Crystal & Symmetry & Theory & Remark & Result & lab value \\
\hline
corundum-type Mg$_{4}$O$_{9}$Ta$_{2}$ & P$\bar{3}$c1 & RPBE & - & formation energy -2.66 eV per atom & - \\
CsSCN (cesium thiocyanate) & Pnma & HSE06+D3 & - & calculated band gap 5.49 eV & - \\
EuB6 & Pm-3m & optB86b-vdW & - & formation energy -0.50 eV per atom & - \\
trirutile nickel tantalate & - & HSE06+D3 & D3 may have made this false & electronic permittivity 4.78 & - \\
orthorhombic perovskite strontium zirconate & Pnma & BLYP & - & lattice constant a 5.934 Å; lattice constant b 8.330 Å; lattice constant c 5.873 Å & a = 4.101 Å (perovskite, on the paper's own axes) \\
VOCl (vanadium(III) oxychloride) & Pmmn & PBE+U & in its own antiferromagnetic order & magnetic moment 0.00 μB per atom & - \\
CrP$_{4}$ (chromium tetraphosphide) & C2/c & optB88-vdW & - & calculated band gap 0.00 eV & - \\
RbAuI3 & C2/m & r²SCAN0 & - & calculated least direct gap 2.47 eV & - \\
T′-Nd2CuO4 & I4/mmm & DFT (PBEsol) & - & lattice constant a 3.922 Å; lattice constant c 12.203 Å & a = 3.941, c = 12.163 Å (Nd2CuO4 type (T')) \\
KB6 & Pm-3m & revPBE+D3 & - & lattice constant a 4.191 Å & a = 4.233 Å (cubic) \\
beta-manganese sulfide & - & BLYP & - & volume 21.7 Å³ per atom & volume 21.95 Å³/atom (diffraction) \\
LiBO2 & P21/c & LAK & - & formation energy -2.54 eV per atom & formation enthalpy -1032.2 kJ/mol (298.15 K) \\